Calculated properties

InCrS3, two-dimensional crystal by hybrid DFT (HSE06) => computed widest gap near the Fermi level 2.192 eV, computed gap between filled and empty levels 2.192 eV, largest spin moment on one atom 3.100 μB
Y2ScAlO6 [R-3], Ca_Sc, 1 of 4 replaced by MGGAC => computed widest gap near the Fermi level 5.340 eV, computed gap between filled and empty levels 0.000 eV
delafossite ScCuO2 [R-3m], Ta substituting for Sc, 1 in 7 by DD-PBE0 (remark: doubtful: the moment doesn't fit the electron count, so bands are partly filled on this k-mesh) => computed widest gap near the Fermi level 2.186 eV, computed gap between filled and empty levels 0.000 eV, net spin moment of the cell 1.249 μB, largest spin moment on one atom 0.793 μB [experimental value: undoped ScCuO2 (3-layer polytype, R-3m): optical gap 3.88 eV (powder, UV-vis absorption spectra)]
Cd2MnSbO6 [C2/m], In substituting for Cd, 1 in 8 by r2SCAN+rVV10 (remark: not the ground state) => computed widest gap near the Fermi level 0.582 eV, computed gap between filled and empty levels 0.000 eV
Mg3Zn5S5Te3 [P3m1], Sb_Zn (site 5 of 5), 1 of 15 replaced by hybrid DFT (HSE06) => computed widest gap near the Fermi level 0.872 eV, net spin moment of the cell 1 μB, largest spin moment on one atom 0.416 μB
SrCuCrS3 [P21/m], F_S (next to 3 Cr), 8.33% F doping by r2SCAN+rVV10 => computed widest gap near the Fermi level 0.301 eV, computed gap between filled and empty levels 0.147 eV
barium orthovanadate (Ba3V2O8) [R-3m], Ca_Ba (6-fold site), 16.7% Ca doping by HISS => computed widest gap near the Fermi level 6.323 eV, computed gap between filled and empty levels 6.323 eV [experimental value: undoped Ba3V2O8 (R-3m): band gap 3.8 eV (powder, diffuse reflectance)]
bismuth oxytelluride (Bi2O2Te) [I4/mmm], Se_O, 1 of 10 replaced by hybrid DFT (HSE06) => computed widest gap near the Fermi level 0.550 eV, computed gap between filled and empty levels 0.550 eV